With rev-vdW-DF2, we obtain for triclinic RbI2 (#2) a theoretical density of 4.00 g/cc.
With DFT-r2SCAN, we obtain for LaNiAsH (P4/nmm) a volume of 16.2 Å³/atom.
Calculations on cubic La4Pt3 (#220) with PET-MAD, harmonic, on a structure that the potential relaxed and DFT didn't yield a minimum optical mode frequency at Γ from a machine-learning force field (MLFF, imaginary modes negative) of 26 cm-1, a maximum phonon frequency at Γ from a machine-learned interatomic potential (no NAC) of 125 cm-1, a lowest cell-doubling zone-boundary phonon frequency (MLIP, imaginary modes shown as negative) of 8 cm-1, a most negative phonon frequency (MLIP, 0 if no imaginary modes) of 0 cm-1, a highest phonon frequency from a machine-learned interatomic potential of 127 cm-1 and a first moment of the normalised phonon DOS from a machine-learned potential of 69 cm-1.
Calculations on orthorhombic BaYAgTe3 (#63) with HSE06+D3 yield a volume of 30.3 Å³/atom. In the lab, it shows a volume of 31.42 Å³/atom (diffraction).